r2SCAN linear response predicts that Fe2Sr2O5 (space group Cmmm, #65) has a linear-response magnon bandwidth W of 136 meV, a linear-response Curie–Weiss temperature Θ_CW of -1139 K and a magnon velocity v_m calculated by the linear-response method of 50.7 km/s. DFT (r2SCAN) gives PtKAs (space group P63/mmc, #194) a calculated bandgap of 0.00 eV. DFT (r2SCAN) gives TiZrC2 (space group R-3m, #166) a net spin moment of 0.00 μB per atom. DFT-PBE gives Ca2PtSi (space group Amm2) an E_form of -0.78 eV/atom. DFT (r2SCAN) predicts that ZnAlAsTe (space group Pmn21) has an electronic contribution to the dielectric constant from r2SCAN of 8.23. DFT (r2SCAN) predicts that Na2CrAs2 (space group I-42d) has a largest local moment of 2.60 μB, a μ_0M_s of 0.20 T, a magnitude of the spin polarisation of the Fermi-level density of states of 100 % and a ferromagnetic stabilization energy relative to the lowest competing magnetic order of 119 meV per magnetic atom. hybrid DFT (HSE06) predicts that RhAgRb2Br6 (space group P-3m1, #164) has a calculated bandgap of 2.20 eV. DFT (r2SCAN) predicts that Fe2Zn2Ba4O9 (space group C2, #5) has a calculated smallest direct gap of 1.91 eV. DFT (r2SCAN) gives HgCuLiCl4 (space group I-4, #82) an atomic volume of 24.5 Å³ per atom. r2SCAN+rVV10 gives NbCuI6 (space group P2/m, #10) an atomic volume of 35.8 Å³ per atom. In experiments on CoRbCl3 (P63/mmc), the ordered moment is 3.19 μB (for Co, 1.5 K, neutron powder diffraction). r2SCAN+U+rVV10 predicts that CoRbCl3 (space group Pm-3m, #221) has a largest local moment of 2.64 μB, a μ_0M_s of 0.00 T and a ferromagnetic stabilization energy relative to the lowest competing magnetic order of -84 meV per magnetic atom. DFT (r2SCAN) gives Mn2PaP2 (space group I4/mmm, #139) a largest local moment of 2.34 μB, a μ_0M_s of 0.00 T, a magnitude of the spin polarisation of the Fermi-level density of states of 0.0 % and a ferromagnetic stabilization energy relative to the lowest competing magnetic order of -28 meV per magnetic atom. DFT (r2SCAN) predicts that GaNiCe (space group P-62m, #189) has a net spin moment of 0.00 μB per atom. DFT (r2SCAN) predicts that Al4Cs2O7 (space group P-1, #2) has an E_form of -2.90 eV/atom. DFT (r2SCAN) predicts that SnCrF6 (space group P-1, #2) has a net spin moment of 0.50 μB per atom. PBEsol, Reuss's bound at 300 K gives Ir2LuB2 (space group Fddd, #70) a PBEsol Reuss bulk modulus K_R at 300 K of 204.9 GPa. DFT (r2SCAN) gives Fe2NiSi2 (space group C2/m) an E_form of -0.29 eV/atom. PBE force theorem predicts that MnCoSi (space group P-62m) (transition: Curie) has a force-theorem Weiss temperature of 715 K, a magnon bandwidth from the magnetic force theorem of 532 meV and a spin-wave stiffness D from the magnetic force theorem of 177 meV Å². r2SCAN+rVV10 predicts that Tl3SbS4 (space group I-43m, #217) (remark: the crystal is unstable) has a negative of the reaction energy for O2 uptake of 4.32 eV per molecule. r2SCAN+rVV10 predicts that Pt2LaKO6 (space group P312, #149) has an E_form of -1.54 eV/atom. DFT (r2SCAN) predicts that orthorhombic BaI2 has a net spin moment of 0.00 μB per atom. When TiFe2O5 (Cmcm) is measured, the volume is 11.32 Å³/atom (diffraction). r2SCAN+U gives pseudobrookite TiFe2O5 an atomic volume of 11.5 Å³ per atom. hybrid DFT (HSE06) predicts that Na3BO3 (space group Imm2, #44) has a calculated smallest direct gap of 5.25 eV. DFT-PBE gives Zn3Be2O5 (space group P21) an E_form of -1.91 eV/atom. DFT (r2SCAN) gives GaCo3Gd2 (space group R-3m, #166) an atomic volume of 16.9 Å³ per atom. r2SCAN+rVV10 predicts that BaPo2 (space group I4/mcm) has a net spin moment of 0.00 μB per atom. r2SCAN+rVV10 gives Cs2Li2TiSe4 (space group P42/mcm) a ρ of 4.00 g cm⁻³ and an atomization energy per atom of 3.79 eV/atom. DFT (r2SCAN) predicts that Zn2MgLa (space group Cmcm, #63) has a net spin moment of 0.12 μB per atom. When SnMnCs2Te4 (Fddd) is measured, the volume is 41.67 Å³/atom (diffraction). DFT-PBE gives SnMnCs2Te4 (space group I-42m, #121) an atomic volume of 40.7 Å³ per atom. DFT-PBE gives Cu2TiSc (space group P4/mmm, #123) a net spin moment of 0.00 μB per atom. r2SCAN+rVV10 predicts that Ac2Ba2RaSb2Se2S (space group R3m, #160) has an atomic volume of 37.3 Å³ per atom. DFT (r2SCAN) predicts that Co2Sb5Te (space group C2/m) has an E_form of -0.11 eV/atom.